Calculated properties

| Crystal | Space group | Case | lab value | Theory | Result |
|---|---|---|---|---|---|
| zinc-blende boron monophosphide | - | (001) plane strained biaxially by +1.5% | unstrained BP (F-43m): band gap = 2.0 eV (300 K) | HSE06 | calculated band gap 1.73 eV |
| Zr2PtNi | Amm2 | (001) plane strained biaxially by +1.5% | - | PBEsol | longest distance from Ni to its first shell of neighbours 2.874 Å; strain normal to the (001) plane -1.505 % |
| Ba3ZrSn2O9 | P-3m1 | - | - | PBEsol | volume 14.3 Å³/atom |
| AlF3 | Pm-3m | -2% biaxial strain in the (001) plane | unstrained AlF3 (R-3c): band gap = 11.0 eV (approximate value) | HSE06@PBE | calculated band gap 10.32 eV |
| BaPbSr2Hf4O12 | I4/mmm | - | - | PBE0@PBE | calculated band gap 5.63 eV |
| MgS (magnesium monosulfide) | P6_3mc | 4.5 GPa | - | HSE06@PBE | calculated smallest direct gap 4.857 eV |
| Cd3Hg2Zn2Te7 | R3m | +0.75% biaxial strain in the (0001) plane | - | PBE | lattice constant a 4.635 Å; lattice constant c 78.62 Å; density 6.003 g/cm³; mean distance to the nearest neighbour 2.800 Å; shortest distance from Zn to its first shell of neighbours 2.676 Å; longest distance from Zn to its first shell of neighbours 2.785 Å |
| Bi3SbS6 | R3m | - | - | SevenNet-0+D3(BJ) (machine-learned potential) | bulk modulus 37 GPa |
| Ge3HfO8 | Immm | +1.5% strain applied along the [010] axis | - | PBEsol | volume 10.3 Å³/atom |
| Sb2S3 | - | sheet, +1.6% biaxial strain in its plane | - | PET-OMat-S (machine-learned potential) | energy relative to the unstrained cell 2.259 meV/atom; mean in-plane stress, positive in tension 0.602 N/m |
| zinc-blende Sn0.5Ge0.5 | - | - | - | r2SCAN | volume 28.6 Å³/atom |
| InGa2PAs2 | P3m1 | +3% strain applied along the [11-20] axis | - | PET-OMat-S (machine-learned potential) | energy relative to the unstrained cell 5.459 meV/atom; uniaxial stress, positive in tension 2.373 GPa |